{"formula": "Pt2GeSi", "sg": "Fm-3m", "case": "on the lattice of Ru2GeSi", "xc": "SCAN+rVV10", "calculated band gap E_g [eV]": 0.00}
{"formula": "aluminum arsenate", "sg": "F-43m", "xc": "PBE0-1/3", "calculated band gap E_g [eV]": 7.89}
{"formula": "VTiCN", "sg": "P4/nmm", "xc": "hybrid DFT (HSE06)", "density of states N(E) averaged over approximately E_F ± 0.2 eV [states/eV per atom]": 0.406}
{"formula": "Sc3AlO", "sg": "Pmmm", "xc": "HISS", "calculated band gap E_g [eV]": 0.00}
{"formula": "AgCuZnSnTe4", "sg": "I-4", "xc": "r2SCAN0", "calculated band gap E_g [eV]": 1.36}
{"formula": "In2Te", "sg": "R-3m", "case": "at 2 gigapascals", "xc": "DFT (r2SCAN)", "remark": "without LO-TO splitting", "highest phonon wavenumber at q = 0 (without LO–TO splitting) [cm-1]": 133}
{"formula": "HfAuCd2", "sg": "F-43m", "xc": "hybrid DFT (HSE06)", "volume [Å³/atom]": 19.6}
{"formula": "BiRhI6", "sg": "C2", "case": "under uniaxial strain of -0.75% in the [100] direction", "xc": "rVV10", "remark": "without LO-TO splitting", "highest phonon wavenumber at q = 0 (without LO–TO splitting) [cm-1]": 188}
{"formula": "Al4GeHfO10", "sg": "Amm2", "xc": "DFT (r2SCAN)", "calculated minimum direct band gap [eV]": 4.773}
{"formula": "ordered In0.6Al0.4P", "sg": "I-4m2", "case": "(001) plane strained biaxially by +2%", "experimental value": "In0.6Al0.4P (alloy, P63mc): band gap = 2.23 eV (nanostructure, 300 K, photoluminescence)", "xc": "HISS", "calculated band gap E_g [eV]": 2.29}
{"formula": "CuSiSO2", "sg": "Pmc21", "xc": "rMS-RPBEl", "remark": "doubtful: the k-mesh, or the interpolation on it, may be too coarse", "maximum atom-resolved spin moment [Bohr magnetons]": 0.262}
{"formula": "ordered Hf0.75Zr0.25Cl2", "sg": "R3m", "xc": "BEEF-vdW", "volume [Å³/atom]": 22.3}
{"formula": "RhBiS", "sg": "P213", "xc": "HISS", "calculated band gap E_g [eV]": 1.25}
{"formula": "SrYPtGa", "sg": "Amm2", "xc": "DFT (r2SCAN)", "e-ph coupling constant": 0.518, "average distance an electron travels between collisions at 300 K [nm]": 3.464}
{"formula": "Pb2AlTaO6", "sg": "R-3", "xc": "MACE-MPA-0 (machine-learned potential)", "volume [Å³/atom]": 12.5}
{"formula": "LaTiCu2Ga", "sg": "I-4m2", "xc": "DFT (r2SCAN)", "volume [Å³/atom]": 18.6}